| Crystal | Space group | System | Method | Result | lab value |
|---|---|---|---|---|---|
| orthorhombic Ge2 Ni1 O6 Rb2 | #20 | - | PBE+U | highest spin magnetic moment among all atomic sites 1.780 μB | - |
| layered Li2MnO3 | C2/m | at 12 GPa | LDA+U | highest spin magnetic moment among all atomic sites 2.838 μB | Li2MnO3 (C2/m) at ambient pressure: ordered moment = 2.345 μB (for Mn, 6 K, neutron powder diffraction) |
| double perovskite strontium nickel tungstate | #87 | - | SCAN | highest spin magnetic moment among all atomic sites 1.685 μB | ordered moment = 1.9 μB (for Ni, give or take 0.2, at 1.5 K, by neutron diffraction, on a powder) |
| GdN | Fm-3m | - | DFT (PBE) | highest spin magnetic moment among all atomic sites 6.804 μB | GdN (Fm-3m): ordered moment = 7 μB (film, 79.4 nm, for Gd, SQUID saturation magnetisation) |
| monoclinic strontium iridium manganese oxide Sr$_{2}$IrMnO$_{6}$ | #14 | - | r2SCAN meta-GGA | highest spin magnetic moment among all atomic sites 4.180 μB | - |
| cobalt blue (CoAl$_{2}$O$_{4}$) | - | in the CoFe$_{2}$O$_{4}$ lattice | RPBE | highest spin magnetic moment among all atomic sites 2.542 μB | unstrained CoAl2O4 (spinel, Fd-3m): ordered moment = 1.9 μB (for Co, 3 K, neutron powder diffraction) |
| Nd2FeO4 | I4/mmm | - | r2SCAN meta-GGA | highest spin magnetic moment among all atomic sites 3.067 μB | - |
| monoclinic calcium yttrium cobalt oxide CaYCo$_{4}$O$_{7}$ | #5 | - | PBE+U | highest spin magnetic moment among all atomic sites 2.770 μB | - |
| cubic magnesium chromium nickel oxide MgCr$_{3}$Ni$_{4}$O$_{12}$ | #204 | - | r2SCAN meta-GGA | highest spin magnetic moment among all atomic sites 2.890 μB | - |
| rokühnite (H$_{4}$FeO$_{2}$Cl$_{2}$) | - | - | revTPSS | highest spin magnetic moment among all atomic sites 3.551 μB | - |
| trigonal zinc nickel oxide Zn$_{2}$NiO$_{3}$ | #164 | ε$_{biax}$ = -1% in the (0001) plane | r²SCAN+rVV10 | highest spin magnetic moment among all atomic sites 1.628 μB; E$_{strain}$ 2.039 meV per atom; mean in-plane stress (negative in compression) -3.506 GPa | - |
| Na3Tl3FeO4 | P63mc | - | r2SCAN meta-GGA | highest spin magnetic moment among all atomic sites 3.910 μB | - |